At the r²SCAN level, LiLuO2 (P3m1, trigonal) shows a formation energy of -3.11 eV per atom.

At the PBE level, As2IrK2 (Amm2, orthorhombic) shows a formation energy of -0.31 eV per atom.

At the r²SCAN+U level, Cl6CoNb (R-3, rhombohedral) shows a formation energy of -1.27 eV per atom.

According to r²SCAN+rVV10, CaFeSbI7 (P-1) has a largest atomic moment of 3.56 μB and a magnetisation of 0.12 T.

According to G0W0 with spin-orbit coupling, PbF2 (Fm-3m) has a calculated band gap of 6.71 eV. In the lab, it shows a band gap of 5.84 eV (298 K, reflectance).

According to HSE06, AlNbO6Th (Cm, monoclinic) has a formation energy of -3.25 eV per atom.

At the DD-r²SCANH with spin-orbit coupling level, Bi3BrO4 (P4/mmm, tetragonal) shows a calculated band gap of 2.21 eV.

At the r²SCAN level, AgCaCuF6 (R-3, rhombohedral) (remark: the magnetic order is undecided) shows a largest atomic moment of 1.21 μB, a magnetisation of 0.00 T and a lead of parallel spins over the best other order of -1 meV per magnetic atom.

At the PBE level, DyMg8 (P-3m1, trigonal) shows a formation energy of -0.01 eV per atom.

According to r²SCANh, KNaO (I-4, tetragonal) has a calculated least direct gap of 3.08 eV and a density of 2.45 g/cm³.

At the GW (G0W0@r²SCAN) level, AlIn3N4 (Pmn2_1, orthorhombic) (start: r²SCAN) shows a calculated band gap of 1.75 eV.

At the r²SCAN level, NbO4Tc (P-42_1m, tetragonal) shows a largest altermagnetic splitting of 0.49 eV, a mean altermagnetic splitting of 0.105 eV and a lead of the best altermagnetic order over the best other of 1.5 meV per magnetic atom.

At the r²SCAN+U level, MnO6Sr2U (Fm-3m, cubic) shows a largest atomic moment of 4.06 μB, a magnetisation of 0.40 T and a lead of parallel spins over the best other order of 2 meV per magnetic atom.

At the PBE level, Cr2FeKTe3 (P2_1/m, monoclinic) shows a volume of 25.3 Å³ per atom.

According to r²SCANh, CuPSe (Pnma, orthorhombic) has a volume of 19.3 Å³ per atom.

According to r²SCAN+rVV10, HgTeS3 (Pnma) has a formation energy of -0.02 eV per atom.

At the PBE level, LaPtI (P4/nmm) shows a net magnetic moment of 0.00 μB per atom.

At the r²SCAN+rVV10 level, AuLiP2Sr2 (P-6m2, hexagonal) shows a volume of 22.4 Å³ per atom.

At the r²SCAN level, NiOs2Ir2 (I4/mmm) shows a formation energy of 0.06 eV per atom.

According to r²SCAN+D4, As3O2PS4 (P2_1/m, monoclinic) has a net magnetic moment of 0.00 μB per atom.

According to r²SCAN, Bi2CN2O2 (Fmmm, orthorhombic) has a volume of 15.1 Å³ per atom.

According to HSE06, AgCd3CsTe4 (C222, orthorhombic) has a calculated band gap of 1.86 eV.

At the PBE level, Hf3N4 (P6_3/m, hexagonal) shows a density of 8.27 g/cm³, an energy above competing phases of 110 meV/atom and a cohesive energy of 7.24 eV/atom. As measured, Hf3N4 (cubic (c-Hf3N4), I-43d) has a density of 13.06 g/cm³.

At the r²SCAN+rVV10 level, CsF7Sc2 (Cmcm, orthorhombic) shows a net magnetic moment of 0.00 μB per atom.